{"compound": "alpha-W", "experiment": "C44 160.6 GPa (bcc, 298 K)", "method": "r2SCAN", "C33 [GPa]": 557, "C44 [GPa]": 153, "C66 [GPa]": 153}
{"compound": "Hf2SnC MAX phase", "space_group": "P6_3/mmc, no. 194", "method": "PBE", "C33 [GPa]": 238, "C44 [GPa]": 94.5, "C66 [GPa]": 90.1}
{"compound": "monoclinic ZrO2", "space_group": "P2_1/c, no. 14", "method": "revTPSS", "C33 [GPa]": 218, "C44 [GPa]": 89.7, "C66 [GPa]": 130}
{"compound": "3R-CuCrO2", "experiment": "C33 470 GPa (experimental value quoted from Aktas et al.)", "method": "SCAN", "C33 [GPa]": 508, "C44 [GPa]": 34.5, "C66 [GPa]": 82.7}
{"compound": "MnB4", "space_group": "P2_1/c, no. 14", "method": "HSE06", "C33 [GPa]": 558, "C44 [GPa]": 264, "C66 [GPa]": 271}
{"compound": "alpha-Li2IrO3", "space_group": "C2/m, no. 12", "method": "vdW-DF2", "C33 [GPa]": 173, "C44 [GPa]": 32.6, "C66 [GPa]": 57.9}
{"compound": "mullite-type PbAlO(BO3)", "method": "BLYP", "C33 [GPa]": 115, "C44 [GPa]": 66.6, "C66 [GPa]": 46.9}
{"compound": "cubic GaV4S8", "method": "PBEsol", "C33 [GPa]": 147, "C44 [GPa]": 58.8, "C66 [GPa]": 58.8}
{"compound": "dolomite CaMg(CO3)2", "space_group": "R-3, no. 148", "experiment": "C33 113 GPa (dolomite, 298 K), C44 40.5 GPa (Brillouin scattering)", "method": "vdW-DF3-opt2", "C33 [GPa]": 112, "C44 [GPa]": 42.4, "C66 [GPa]": 68.6}
{"compound": "WB4", "space_group": "P6_3/mmc, no. 194", "method": "PBE0", "C33 [GPa]": 1058, "C44 [GPa]": 175, "C66 [GPa]": 226}
{"compound": "rock salt YbS", "space_group": "Fm-3m, no. 225", "method": "HSEsol", "C33 [GPa]": 157, "C44 [GPa]": 37.4, "C66 [GPa]": 37.4}
{"compound": "fcc Ir", "space_group": "Fm-3m", "experiment": "C44 256 GPa (single crystal, 300 K)", "method": "revPBE", "C33 [GPa]": 568, "C44 [GPa]": 249, "C66 [GPa]": 249}
{"compound": "sursassite Mn2Al3Si3O11(OH)3", "method": "MS2", "C33 [GPa]": 281, "C44 [GPa]": 62.4, "C66 [GPa]": 89.3}
{"compound": "cubic perovskite CsPbCl3", "experiment": "C44 5.04 GPa (by ultrasound)", "method": "optB88-vdW", "C33 [GPa]": 59.1, "C44 [GPa]": 5.2, "C66 [GPa]": 5.2}
{"compound": "YAl2", "space_group": "Fd-3m", "method": "revPBE", "C33 [GPa]": 167, "C44 [GPa]": 54.6, "C66 [GPa]": 54.6}
{"compound": "cubic Co3O4", "method": "PBE+U", "C33 [GPa]": 285, "C44 [GPa]": 103, "C66 [GPa]": 103}
{"compound": "cubic SrF2", "space_group": "Fm-3m", "experiment": "C44 32.91 GPa (fluorite, single crystal, 77 K, ultrasonic)", "method": "r2SCAN+D4", "C33 [GPa]": 129, "C44 [GPa]": 33.3, "C66 [GPa]": 33.3}
{"compound": "bixbyite In2O3", "method": "PBE", "C33 [GPa]": 221, "C44 [GPa]": 56.0, "C66 [GPa]": 56.0}
{"compound": "CdSb", "space_group": "Pbca, no. 61", "method": "optB86b-vdW", "C33 [GPa]": 68.4, "C44 [GPa]": 11.8, "C66 [GPa]": 19.3}
{"compound": "Tl", "space_group": "P63/mmc", "experiment": "C33 54.9 GPa (hexagonal, single crystal, 298 K), C44 7.3 GPa (hcp, 300 K), C66 2.7 GPa (hcp, 300 K)", "method": "revPBE", "C33 [GPa]": 38.9, "C44 [GPa]": 6.8, "C66 [GPa]": 3.2}
{"compound": "Eu3Fe5O12", "space_group": "Ia-3d, no. 230", "experiment": "C44 76.2 GPa (garnet)", "method": "PBE+U", "C33 [GPa]": 222, "C44 [GPa]": 61.3, "C66 [GPa]": 61.3}
{"compound": "orthorhombic Al2W3O12", "method": "PBEsol", "C33 [GPa]": 129, "C44 [GPa]": 50.4, "C66 [GPa]": 32.1}
{"compound": "CsCl-type LaAg", "space_group": "Pm-3m", "experiment": "C44 20.9 GPa (270 K, elastic constant measurement)", "method": "rev-vdW-DF2", "C33 [GPa]": 67.1, "C44 [GPa]": 23.2, "C66 [GPa]": 23.2}
{"compound": "matlockite-type SrClF", "space_group": "P4/nmm, no. 129", "experiment": "C33 76.8 GPa (ultrasonic and Brillouin scattering), C44 28.7 GPa (ultrasonic and Brillouin scattering), C66 31.5 GPa (ultrasonic and Brillouin scattering)", "method": "r2SCAN", "C33 [GPa]": 75.3, "C44 [GPa]": 29.7, "C66 [GPa]": 31.5}
{"compound": "Tl3AsSe3", "space_group": "R3m, no. 160", "experiment": "C33 37.2 GPa (acoustic velocity), C44 8.15 GPa (acoustic velocity)", "method": "PBE0", "C33 [GPa]": 19.0, "C44 [GPa]": 4.6, "C66 [GPa]": 4.5}
{"compound": "face-centered cubic Au", "experiment": "C44 42 GPa (fcc, 298 K)", "method": "BEEF-vdW", "C33 [GPa]": 128, "C44 [GPa]": 25.0, "C66 [GPa]": 25.0}
{"compound": "LiYF4", "space_group": "I41/a", "experiment": "C33 156 GPa (tetragonal, single crystal, 298 K), C44 40.6 GPa (ultrasonic), C66 17.7 GPa (single crystal)", "method": "revPBE+D3", "C33 [GPa]": 151, "C44 [GPa]": 36.6, "C66 [GPa]": 23.2}
{"compound": "ZrSiS", "space_group": "P4/nmm, no. 129", "method": "BEEF-vdW", "C33 [GPa]": 166, "C44 [GPa]": 85.8, "C66 [GPa]": 125}
{"compound": "antifluorite Be2B", "method": "SCAN", "C33 [GPa]": 268, "C44 [GPa]": 141, "C66 [GPa]": 141}
{"compound": "Cr2GaC", "space_group": "P6_3/mmc, no. 194", "method": "r2SCAN+rVV10", "C33 [GPa]": 291, "C44 [GPa]": 105, "C66 [GPa]": 85.4}
{"compound": "bixbyite Lu2O3", "method": "r2SCAN+D3", "C33 [GPa]": 251, "C44 [GPa]": 84.0, "C66 [GPa]": 84.0}
{"compound": "cubic ZrW2O8", "space_group": "P2_13, no. 198", "experiment": "C44 27.4 GPa (alpha, cubic, 300 K, resonant ultrasound)", "method": "BLYP", "C33 [GPa]": 134, "C44 [GPa]": 27.7, "C66 [GPa]": 27.7}